Calculated properties

Compound	Space group	System	Theory	Remark	Highest-frequency Γ mode without LO–TO splitting [cm⁻¹]	lab value
Ba4N2HBr	R-3m, #166	-	r2SCAN	without LO-TO splitting	727	-
lime (CaO)	-	+3% [110] uniaxial strain	PET-OMat-S+D3(BJ) (machine-learned potential)	without LO-TO splitting	296	unstrained CaO (Fm-3m): highest zone-centre phonon = 311 cm⁻¹
MoZn5	Cmmm, #65	-	MACE-MPA-0 (machine-learned potential)	without LO-TO splitting	205	-
SrTiP2O8	P-3, #147	-	HSE06	without LO-TO splitting	1224	-